## L10 CoPt in P4/mmm, #123
DFT-PBE results
magnetic moment per atom: 1.11 μ_B/atom
measured: net moment = 1.2 μB/atom

## trigonal Cd2 Hg1 S2 Se1 in P3m1, #156
DFT-PBEsol results
bulk modulus K: 58 GPa

## NaCl-type NbC
rSCAN results
volume: 11.4 Å³ per atom
measured: volume = 11.16 Å³/atom (diffraction)

## tetragonal Ba1 O6 Sn1 Zr2 in P4/mmm, #123, lattice parameters set to BaSnTi₂O₆ values
DFT-r2SCAN results
calculated minimum vertical band gap: 3.654 eV

## rhombohedral Al1 N3 Sc2 in R3, #146
DFT-PBE results
remark: without LO-TO splitting
ω_max(Γ): 682 cm⁻¹

## tetragonal ordered Ba₀.₅Sr₀.₅TiO₃ in P4/mmm, #123, +2.4% biaxial strain parallel to (100)
GLLB-SC results
remark: doubtful
hole effective mass (harmonic mean over directions): 1.497 m0

## Ba2NdSbO6 in R-3, -1.2% uniaxial strain along [0001]
CHGNet 0.3.0 (machine-learned potential) results
E(ε) − E(0): 0.814 meV atom⁻¹
stress along the uniaxial loading direction (positive for tension): -1.352 GPa

## monoclinic Cd1 Ga2 Ge1 O8 Zn2 in Cm, #8, -1% uniaxial strain parallel to [010]
WC results
remark: doubtful
hole effective mass (harmonic mean over directions): 2.279 m0